DFT results

Calculations on β-BiI (space group C2/m) with PET-OMat-S+D3(BJ) (machine-learned potential) yield a V/N of 39 Å^3/atom. Measurements on it find a volume of 39.78 Å³/atom (diffraction). Calculations on TaVO5 (space group I4mm) with PET-OMat-S (machine-learned potential) yield a V/N of 18 Å^3/atom. In experiments on TaVO5 (Pnma), the volume is 16.19 Å³/atom (diffraction). With MACE-MPA-0 (machine-learned potential), we obtain for tetragonal PtIr$_{6}$Fe (space group P4/mmm) a V/N of 14 Å^3/atom. With DFT-PBE, we obtain for L12 triiron aluminide (space group Pm$\bar{3}$m) a V/N of 12 Å^3/atom.